Computed values

Task: estimate the PBEsol result for B31 nickel monosilicide (+1.2% biaxial strain in the (001) plane).
Answer: lattice parameter a 5.180 Å, lattice parameter b 3.390 Å, length of lattice vector c 5.439 Å, ρ 6.034 g/cm^3, avg. NN distance r_NN 2.274 Å and shortest Ni nearest-neighbour distance 2.274 Å
Experiment gives NiSi (Pnma) a = 5.182, b = 3.334, c = 5.619 Å (powder X-ray diffraction, on the paper's own axes). Experiment gives unstrained NiSi (B31 (MnP type), Pnma) a density of 5.86 g/cm³.

Task: estimate the HSE06@PBE result for Zn2SeTe (P3m1) (+2% biaxial strain in the (10-10) plane).
Answer: calculated bandgap energy 1.01 eV
As measured, unstrained ZnSe0.5Te0.5 (alloy, F-43m) has a band gap of 2.12 eV.

Task: estimate the r2SCAN result for ordered AgGa0.5Al0.5S2 (No. 82).
Answer: harmonic mean of the directional hole effective masses 0.664 m_e

Q: What does PBEsol give for AlCu (No. 166) (+2.4% uniaxial strain along [0001], other dimensions held) (remark: without LO-TO splitting)?
A: The top zone-centre optical mode is 281 cm-1.

Task: estimate the LDA result for RuNi (R-3m) (+1.6% biaxial strain in the (0001) plane) (remark: doubtful).
Answer: out-of-plane strain ε_⊥ for the (0001) orientation -0.972 %

Q: What does PBE+U give for Y4V3SnO14 (No. 166)?
A: The max. atomic spin moment m_s is 1.020 μ_B.

Q: What does PBEsol give for w-boron nitride (No. 186) (-1.5% biaxial strain in the (0001) plane) (remark: without LO-TO splitting)?
A: The top zone-centre optical mode is 1137 cm-1.
In the lab, unstrained BN (hexagonal, P63/mmc) shows a highest zone-centre phonon of 1370 cm⁻¹ (Lorentz oscillator parameters from literature infrared data).

Q: What does PBEsol give for MgZnO2 (R3m) (remark: without LO-TO splitting)?
A: The top zone-centre optical mode is 542 cm-1.

Q: What does PBEsol give for CdZnTe2 (R3m) (-3% biaxial strain in the (0001) plane)?
A: The volume per atom is 29.6 Å^3/atom.

Q: What does r2SCAN give for LuAl5 (No. 191)?
A: The density of states within about 0.2 eV of the Fermi energy is 0.514 states/eV per atom.

Task: estimate the LDA result for PbHgSe2 (No. 8) (remark: doubtful).
Answer: harmonic mean of the directional hole effective masses 0.381 m_e

Q: What does PET-OMAD-S (machine-learned potential) give for BaPt2S3 (No. 92) (-0.8% biaxial strain in the (001) plane)?
A: The volume per atom is 23.1 Å^3/atom.
When unstrained BaPt2S3 (P41212) is measured, the volume is 23.55 Å³/atom (diffraction).

Task: estimate the LDA result for Fe2CoPd3Ni2 (No. 47) (-1.5% biaxial strain in the (100) plane).
Answer: maximum first-shell Pd–neighbour separation r_max 2.620 Å and out-of-plane strain ε_⊥ for the (100) orientation 1.854 %

Q: What does revTPSS give for AlSb (Cmcm)?
A: The volume per atom is 22.8 Å^3/atom.
Measurements on AlSb (F-43m) find a volume of 28.86 Å³/atom (diffraction).

Task: estimate the PBEsol result for CuAu-ordered In0.5Ga0.5Sb (No. 115) (-1.6% uniaxial strain along [100]).
Answer: E_strain 1.624 meV per atom and uniaxial normal stress (compression negative) -1.057 GPa

Task: estimate the LDA result for arsenic (No. 221).
Answer: elastic constant C44 26.37 GPa, ν_VRH 0.302, longitudinal acoustic velocity (polycrystalline average) 4.830 km/s, transverse wave speed c_T in a polycrystalline solid 2.570 km/s and θ_D from the mean sound velocity 319.6 K
In experiments on As (phase not stated), the Debye temperature is 282 K (low temperature limit).